First-principles data

Q: What does r2SCAN+U give for tetragonal iron dioxide (FeO₂) (space group I4̄2d, #122)?
A: The V/N is 14.7 Å³/atom.
Experimentally, FeO2 (P1) has a volume of 14.21 Å³/atom (diffraction).

Q: What does r2SCAN+U give for monoclinic KAlV₃O₈ (space group Cm, #8) (remark: the magnetic order is undecided)?
A: The net magnetization is 0.23 μ_B/atom.

Task: estimate the r2SCAN result for monoclinic LaMgP₂ (space group P2₁/c, #14).
Answer: D_calc 3.90 g cm⁻³, energy above the convex hull of competing phases 157 meV per atom and E_coh per atom 4.22 eV/atom

Q: What does r2SCANh give for orthorhombic CsGeBi (space group C222₁, #20)?
A: The computed min. direct gap is 2.26 eV, the D_calc is 5.65 g cm⁻³ and the energy above the convex hull of competing phases is 47 meV per atom.

Q: What does r2SCANh give for Mg5WC4 (space group Pmmn)?
A: The computed bandgap is 2.17 eV.

Q: What does r2SCAN give for Mg3Sb2 (space group C2/m)?
A: The ΔE_f is -0.50 eV/atom.
In the lab, Mg3Sb2 (P-3m1) shows a formation enthalpy of -68.1 kcal/mol.

Q: What does PBEsol give for tetragonal CaIn₅Pb₂ (space group P4/mmm, #123)?
A: The D_calc is 8.00 g cm⁻³, the energy above the convex hull of competing phases is 33 meV per atom and the Fermi-level density of states is 0.48 per eV per atom.

Q: What does r2SCAN give for orthorhombic CoRhGa₆ (space group Cmmm, #65)?
A: The V/N is 16.3 Å³/atom.

Q: What does HSE06, on the structure from r2SCAN+rVV10, of the electrons alone, at long wavelengths give for rhombohedral HfGe₄S₆ (space group R3c, #161)?
A: The optical birefringence from the HSE06 hybrid functional is 0.103 and the HSE06 refractive index is 3.144.

Q: What does r2SCAN+D4 give for monoclinic mercury selenide (HgSe) (space group C2/c, #15)?
A: The bulk elastic modulus is 17 GPa.
In the lab, HgSe (zincblende, F-43m) shows a bulk modulus of 51.7 GPa.

Task: estimate the HSE06 result for tetragonal AgIn₂AsTe₂ (space group I4̄m2, #119).
Answer: computed min. direct gap 0.52 eV

Q: What does r2SCAN+D4 give for TiSb2S5 (space group C2/m)?
A: The net magnetization is 0.00 μ_B/atom.